[r2SCAN+rVV10] RbLiGa₂Cl₈ (R3̄, rhombohedral): formation energy per atom = -1.74 eV/atom
[DFT-r2SCAN] BaCuPuO₅ (C2/c, monoclinic): nearest-neighbour bond length d(Cu–O) = 1.98 Å, nearest-neighbour bond length d(Pu–O) = 2.00 Å, nearest-neighbour bond length d(Ba–O) = 2.60 Å
[GW (G₀W₀@r2SCAN)] ZrCuSiAs-type LaMnAsO (P4/nmm, tetragonal): theoretical bandgap energy = 1.53 eV; vs expt.: band gap 1.07 eV (tetragonal, ceramic, DC resistivity)
[DFT-r2SCAN] Au₄ZnSn (P2/m, monoclinic): ratio of absorption cross-section to particle volume for a small sphere suspended in water at wavelengths of 400 to 700 nm = 15 μm²/μm³, ratio of absorption cross-section to particle volume for a small sphere suspended in water at wavelengths of 700 to 1350 nm = 2.3 μm²/μm³
[r2SCAN+rVV10] Tl₂TiBrCl₅ (I4mm, tetragonal): conduction-band effective mass = 2.20 mₑ
[r2SCAN+rVV10] Li₂ReCl₆ (R3̄, rhombohedral): Weiss temperature θ_W = -44 K
[DFT-HSE06] sodalite-type zinc oxide: theoretical minimum direct band gap = 2.70 eV, theoretical band gap including spin-orbit coupling = 2.68 eV; vs expt.: ZnO (P63mc): band gap 3.44 eV (0 K); ZnO (wurtzite, P63mc): band gap 3.2 eV
[DFT-r2SCAN] Sc₂HfPt₃Ge₃ (Amm2, orthorhombic): reflectivity (450 nm) = 42 %, reflectivity (550 nm) = 44 %, reflectivity (633 nm) = 46 %, reflectivity (650 nm) = 46 %
[r2SCAN+rVV10] Fr4BeBi2 (R-3m): nearest-neighbour bond length d(Be–Bi) = 2.34 Å, nearest-neighbour bond length d(Fr–Be) = 3.91 Å, nearest-neighbour bond length d(Fr–Bi) = 3.91 Å
[r2SCAN+rVV10] RuBi₄I₂ (I4/m, tetragonal): avg. Bader charge (Ru) = -0.57 e, avg. Bader charge (Bi) = 0.39 e, avg. Bader charge (I) = -0.50 e
[DFT-r2SCAN] aluminum antimonate (AlSbO₄) (Pnc2, orthorhombic): conduction-band effective mass = 0.34 mₑ
[DFT-r2SCAN] CrRuAs (P6̄2m, hexagonal): occupation n_4p per As atom = 3.6, occupied As 4p band centre relative to E_F = -4.88 eV
[r2SCAN+rVV10] Rb₃Pu₂ZrSe₆ (C2/m, monoclinic): atomic volume = 30.2 Å^3/atom
[DFT-r2SCAN] GaAl₁₄Ge (Amm2, orthorhombic): CIELAB lightness L* = 97, color coordinate a* = 0.00, b* = 0.00, CIELAB chroma C* = 0.00
[DFT-r2SCAN] Sr₃Mg₇Zn₄ (C2/m, monoclinic): bare Drude plasma energy = 3.82 eV, lowest principal unscreened plasma frequency = 3.19 eV, ħω of the lowest plasmon = 10.66 eV, plasmonic quality factor −ε_1/ε_2 at 633 nm = 1.3, solar absorptance α_s (opaque) = 25 %, visible light transmission (VLT) through a 10 nm film = 35 %
[DFT-r2SCAN] Ti₅In₆ (Immm, orthorhombic): avg. Bader charge (Ti) = 0.86 e, avg. Bader charge (In) = -0.72 e
[r2SCAN+U] Cs₂U₃MoO₁₂ (R3̄m, rhombohedral): electron effective mass in the ab plane = 13 mₑ, electron effective mass along c = 4.5 mₑ
[r2SCAN+rVV10] Tl₃SmAc₂Se₆ (C2/m, monoclinic): hole effective mass perpendicular to the ab plane = 0.23 mₑ, m*_h,a = 0.43 mₑ, hole effective mass along [010] = 0.43 mₑ
[r2SCAN shifted to the HSE06 gap + SOC] CeNI (P4/nmm, tetragonal): n_⊥c (λ = 589 nm) = 3.56, n_c(589 nm) = 3.11
[r2SCAN+rVV10] Ba₂CuSnS₅ (Cmc2₁, orthorhombic): formation energy per atom = -1.31 eV/atom
[DFT-r2SCAN] Y5Co2Sb (Fmmm): theoretical band gap including spin-orbit coupling = 0.00 eV
[DFT-HSE06] Ni₃(O₂)₄ (R3̄, rhombohedral): theoretical spin-resolved band gap (one channel) = 3.85 eV
[DFT-r2SCAN] Ca₃IrGe₃ (Cmcm, orthorhombic): occupation n_5d per Ir atom = 8.3, occupied Ir 5d band centre relative to E_F = -2.50 eV, occupation n_4s per Ge atom = 1.5, occupied Ge 4s band centre relative to E_F = -8.60 eV, occupation n_4p per Ge atom = 3.5, occupied Ge 4p band centre relative to E_F = -2.58 eV
[DFT-r2SCAN] ordered Pt₃In₀.₅Ga₀.₅ (P4/mmm, tetragonal): ρλ along the worst axis = 11.5 ×10⁻¹⁶ Ω m²